Simulation summary

Formula	Space group	Case	Method	Remark	Result	measured
Pt3NiGeSi3	Pm	In substituting for Si (next to 2 Ge, 1 Ni and 5 Pt), 1 in 12	GGA-PBEsol	-	a-axis lattice constant 5.528 Å; b 3.576 Å; c 5.953 Å; mean distance between the dopant and its 8 nearest neighbours 2.716 Å; atomic volume change ΔΩ/Ω_0 1.761 %	-
Ge2Sc2SeTe4	Cm, #8	-	r2SCAN meta-GGA	-	a-axis lattice constant 13.22 Å; b 5.830 Å; c 9.347 Å; mass per unit volume 5.345 g/cm^3; mean nearest-neighbour distance 2.745 Å; angle β between the conventional lattice vectors a and c 134.7 deg	-
cubic perovskite CsCdF3	Pm-3m	Ba substituting for Cs, 1 in 8	GGA-PBEsol	-	a-axis lattice constant 4.482 Å; mean distance between the dopant and its 12 nearest neighbours 2.932 Å; atomic volume change ΔΩ/Ω_0 0.964 %	-
TaLaN2F2	Cmc2_1, #36	-	GGA-PBE	-	a-axis lattice constant 3.848 Å; b 15.06 Å; c 6.205 Å; mass per unit volume 7.127 g/cm^3; mean nearest-neighbour distance 2.091 Å; shortest interatomic distance d_min 1.891 Å	-
beta-cristobalite SiO2	I-42d, #122	-	GGA-PBE	-	a-axis lattice constant 5.042 Å; c 7.383 Å; mass per unit volume 2.127 g/cm^3; mean nearest-neighbour distance 1.626 Å; shortest interatomic distance d_min 1.626 Å	a = 5.07, c = 7.17 Å (β-cristobalite); SiO2 (amorphous, fused quartz glass): density = 2.2 g/cm³ (293 K)
211 MAX phase AlNb2C	-	biaxially strained by -0.75% in the ordered crystal's own (0001) plane	GGA-PBE	-	a-axis lattice constant 3.093 Å; c 14.01 Å	unstrained AlNb2C (P63/mmc): a = 3.103, c = 13.83 Å
Ni2Pd	P-3m1, #164	-	GGA-PBE	-	a-axis lattice constant 2.640 Å; c 6.258 Å	-
Cd2SSe	P3m1	As substituting for S, 1 in 9	GGA-PBE	-	a-axis lattice constant 4.298 Å; c 7.029 Å; mean distance between the dopant and its 4 nearest neighbours 2.616 Å; atomic volume change ΔΩ/Ω_0 0.647 %	-
Co2SbAsS2	P21	-	GGA-PBE	-	a-axis lattice constant 5.724 Å; b 5.728 Å; c 5.735 Å; mass per unit volume 6.689 g/cm^3; mean nearest-neighbour distance 2.338 Å; angle β between the conventional lattice vectors a and c 90.85 deg	-
Al2B2N3P	Cm, #8	-	GGA-PBEsol	-	a-axis lattice constant 10.70 Å; b 2.693 Å; c 6.565 Å; mass per unit volume 2.752 g/cm^3; mean nearest-neighbour distance 1.641 Å; angle β between the conventional lattice vectors a and c 108.6 deg	-
rutile NiF2	P4_2/mnm, #136	S(F) defect, -0.8% biaxial strain in the (001) plane, 1/16 doping	GGA-PBEsol	-	a-axis lattice constant 4.597 Å; c 3.115 Å; mean distance between the dopant and its 3 nearest neighbours 2.094 Å; atomic volume change ΔΩ/Ω_0 1.734 %	-
TiPdSi2	Pmc21	-	GGA-PBEsol	-	a-axis lattice constant 3.730 Å; b 4.766 Å; c 6.539 Å; mass per unit volume 6.013 g/cm^3; mean nearest-neighbour distance 2.444 Å; shortest interatomic distance d_min 2.437 Å	-
ordered In0.5Ga0.5N	P3m1, #156	C(N) defect (site 3 of 6), on 1 of 18 sublattice sites	GGA-PBEsol	-	a-axis lattice constant 3.354 Å; c 16.52 Å; mean distance between the dopant and its 4 nearest neighbours 1.999 Å; atomic volume change ΔΩ/Ω_0 0.451 %	-
B2 FeCo	-	-	GGA-PBE	-	a-axis lattice constant 2.841 Å; mass per unit volume 8.315 g/cm^3; mean nearest-neighbour distance 2.460 Å; Fe–neighbour distance averaged over the 8 closest atoms 2.460 Å	a = 2.86 Å (wairauite), density = 8.23 g/cm³ (wairauite, calculated from X-ray cell)
VGaC2	P1, #1	Hg(Ga) defect (site 5 of 5), on 1 of 10 sublattice sites	GGA-PBEsol	-	a-axis lattice constant 3.283 Å; c 13.23 Å; mean distance between the dopant and its 4 nearest neighbours 2.249 Å; atomic volume change ΔΩ/Ω_0 1.451 %	-
PdPt7GeSi7	Pm, #6	-	GGA-PBEsol	-	a-axis lattice constant 5.601 Å; b 3.593 Å; c 11.94 Å	-
Cd2SeTe	P-4m2	-	GGA-PBE	-	a-axis lattice constant 4.537 Å; c 6.399 Å	-
Al2SbBi	R3m, #160	Te(Sb) defect, on 1 of 7 sublattice sites	DFT-LDA	-	a-axis lattice constant 4.395 Å; c 21.50 Å; mean distance between the dopant and its 4 nearest neighbours 2.754 Å; atomic volume change ΔΩ/Ω_0 1.105 %	-
ordered Pt2Ge0.25Si0.75	C2/m, #12	Ga(Si) defect (site 1 of 2), 11.1% Ga doping	r2SCAN meta-GGA	-	a-axis lattice constant 8.236 Å; b 11.26 Å; c 4.102 Å; mean distance between the dopant and its 8 nearest neighbours 2.528 Å; atomic volume change ΔΩ/Ω_0 0.303 %	-
ordered In0.8Al0.2P0.4As0.6	I-4m2, #119	-	GGA-PBEsol	-	a-axis lattice constant 4.186 Å; c 29.55 Å; mass per unit volume 4.956 g/cm^3; mean nearest-neighbour distance 2.537 Å; shortest interatomic distance d_min 2.481 Å	-
4H-SiC	P6_3mc, #186	biaxially strained by -1.6% in the (0001) plane	GGA-PBEsol	-	a-axis lattice constant 3.030 Å; c 10.12 Å	unstrained SiC (4H, P63mc): a = 3.081, c = 10.085 Å
GaIn2AsSb2	P3m1, #156	Sn(Sb) defect (next to 1 Ga and 3 In), on 1 of 8 sublattice sites	r2SCAN meta-GGA	-	a-axis lattice constant 4.412 Å; c 10.98 Å; mean distance between the dopant and its 4 nearest neighbours 2.730 Å; atomic volume change ΔΩ/Ω_0 -0.255 %	-
Ti3NbC4	Pmmm, #47	Si(C) defect (site 3 of 3), on 1 of 16 sublattice sites	GGA-PBEsol	-	a-axis lattice constant 3.097 Å; b 4.401 Å; c 6.188 Å; mean distance between the dopant and its 6 nearest neighbours 2.345 Å; atomic volume change ΔΩ/Ω_0 3.356 %	-
KO3	I4/mcm	Ba substituting for K (site 2 of 2), 1 in 8	GGA-PBE	-	a-axis lattice constant 8.761 Å; c 7.236 Å; mean distance between the dopant and its 8 nearest neighbours 2.819 Å; atomic volume change ΔΩ/Ω_0 -0.583 %	-
Mn3O4	I4_1/amd, #141	Zn(Mn) defect (site 1 of 2), 16.7% Zn doping	r2SCAN meta-GGA	not the ground state	a-axis lattice constant 5.761 Å; c 9.349 Å; mean distance between the dopant and its 4 nearest neighbours 1.988 Å; atomic volume change ΔΩ/Ω_0 -2.072 %	-
AlPdLi2	F-43m, #216	-	GGA-PBE	-	a-axis lattice constant 6.102 Å	a = 6.033 Å (diffraction)
VZr6Te2	P-62m, #189	-	r2SCAN meta-GGA	-	a-axis lattice constant 7.799 Å; c 3.709 Å; mass per unit volume 7.253 g/cm^3; mean nearest-neighbour distance 2.849 Å; Zr–neighbour distance averaged over the 2 closest atoms 2.829 Å	-
NbTi2CN2	P-3m1, #164	Ta(Nb) defect, 11.1% Ta doping	GGA-PBE	-	a-axis lattice constant 3.054 Å; c 7.574 Å; mean distance between the dopant and its 6 nearest neighbours 2.154 Å; atomic volume change ΔΩ/Ω_0 0.152 %	-
TiRu3O8	R-3	-	GGA-PBEsol	-	a-axis lattice constant 6.864 Å; c 8.309 Å	-
In9MgLa2	P-3m1, #164	-	r2SCAN meta-GGA	-	a-axis lattice constant 6.637 Å; c 8.294 Å	-
Al4TaTi	Amm2, #38	Zn(Al) defect (site 2 of 4), on 1 of 24 sublattice sites	GGA-PBEsol	-	a-axis lattice constant 3.976 Å; b 3.884 Å; c 12.14 Å; mean distance between the dopant and its 12 nearest neighbours 2.785 Å; atomic volume change ΔΩ/Ω_0 -0.287 %	-
ordered Sc0.6In0.4N	Immm, #71	-	DFT-LDA	-	a-axis lattice constant 3.195 Å; b 4.528 Å; c 15.88 Å	-